| compound | symmetry | experiment | functional | remark | result |
|---|---|---|---|---|---|
| CaAlNi4 | F-43m | - | HSE06 | - | calculated bandgap energy 0.00 eV |
| HfLuNO2 | I2_12_12_1 | - | mTASK | - | calculated lowest direct bandgap 4.384 eV |
| BNbO4 | I-4 | - | PBEsol | - | calculated lowest direct bandgap 4.730 eV |
| C2NbV | I4_1/amd | - | r2SCAN | - | volume per atom 10.2 Å³/atom |
| Al2CaPt3 | P6/mmm | - | PBEsol | - | volume per atom 17.4 Å³/atom |
| C2H3AgClN | P2_1/m | - | r2SCAN+D3(BJ) | - | calculated lowest direct bandgap 3.477 eV |
| ZrNbAl | I4/mmm | - | r2SCAN | - | density of states within about 0.4 eV of the Fermi energy 0.785 states/eV per atom; maximum zone-centre vibrational frequency of the computational cell 333.4 cm^-1 |
| Cu2MgY | P4/mmm | - | r2SCAN | - | electron-phonon resistivity at 300 K 18.2 μΩ·cm |
| Cs2RbRhCl6 | Fm-3m | - | PET-MAD-S 1.6 (machine-learned potential) | without LO-TO splitting | top zone-centre optical mode 321 cm^-1 |
| GeO4Zr | I4_1/amd | a = 6.694, c = 6.265 Å (powder, X-ray diffraction) | r2SCAN | - | cell parameter a 6.712 Å; c 6.275 Å; density 5.353 g/cm^3; average nearest-neighbour interatomic distance 1.807 Å; shortest Ge–X distance (X in the first shell) 1.743 Å; longest center-to-vertex distance in the Ge coordination polyhedron 1.743 Å |
| W2IrPt | Cmmm | - | WC | - | calculated bandgap energy 0.00 eV |
| BaNi2Sn2O7 | I4/mmm | - | rigid-ion Morse (force field) | not the ground state | volume per atom 12.2 Å³/atom |